Calculated properties

(11-20)-oriented ordered PbS0.5Se0.5 surface [R-3m, rhombohedral], 8.6 Å thick film | HSE06@PBE | calculated smallest valence-to-conduction band gap at the same k-point 1.871 eV; vs expt.: bulk PbS0.5Se0.5 (alloy, Fm-3m): band gap 0.33 eV (300 K)
Zn5S3SeTe [Imm2], (100) surface, 7.9 Å film | PBEsol | IP 5.2 eV
TlVC2 [R3m, rhombohedral], point defect Tl_{i}^{0}, 28-site supercell, all Δμ = 0 relative to the elemental phases | WC (remark: doubtful: it includes the strain energy of another functional's geometry) | formation energy E_f 0.9 eV
(101)-oriented CaCo2As2 surface [I4/mmm, tetragonal], 3.7 Å thick film | PBEsol | surface energy 1.2 J/m2
MgZn5S3Te3 [Pm, monoclinic], point defect Cu_{Zn} (site 2 of 5), on 1 of 10 sublattice sites | LDA (remark: doubtful) | net spin magnetization integrated over the cell 0.468 μB | highest spin moment of any atom 0.106 μB
TaW3Se8 [P-6m2, hexagonal] | rev-vdW-DF2 | density of states within about 0.4 eV of the Fermi energy 0.203 states/eV per atom
SnSSe, F substituting for S in a sheet, 25% F | PBE+D3(BJ) | calculated widest band gap in the vicinity of the Fermi level 0.540 eV | calculated occupied-unoccupied gap 0.000 eV
ordered Sn0.25Ge0.75 [Fmm2, orthorhombic] | AM05 | density of states within about 0.4 eV of the Fermi energy 0.074 states/eV per atom
GeSi2N4 [P21/m] | HSE06@PBE | calculated band gap 5.3 eV
BaSrF2ClI [Pm, monoclinic] | PBE+D3(BJ) | atomic volume 25 Å^3/atom
Ga3Al2P4As [R3m], (11-20) surface, 5.9 Å film | PBE | average nearest-neighbour interatomic distance 2.371 Å | geometric slab thickness excluding atomic radii 4.585 Å | separation of the closest pair of atoms 2.341 Å
In3Ga2AlAs6 [P-4m2, tetragonal], point defect Si_{As} (site 2 of 3), on 1 of 12 sublattice sites | r²SCAN (remark: doubtful: it includes the strain energy of another functional's geometry) | substitution energy 1.7 eV
Sr2AlTaO6 [P4/mcc] | PBEsol | formation energy from the elements -3.2 eV/atom
TiIrO4 [Cmmm, orthorhombic] | r2SCAN+D3(BJ)-ATM | density of states within about 0.2 eV of the Fermi energy 0.370 states/eV per atom
BAlP2 [R3m, rhombohedral], point defect V_{Al}^{0}, 28-site supercell, all Δμ = 0 relative to the elemental phases | PET-OMat-S (machine-learned potential) | formation energy E_f 2.4 eV
gupeiite (Fe3Si), (110) slab, 5.9 Å thick film | WC | work function Φ 4.7 eV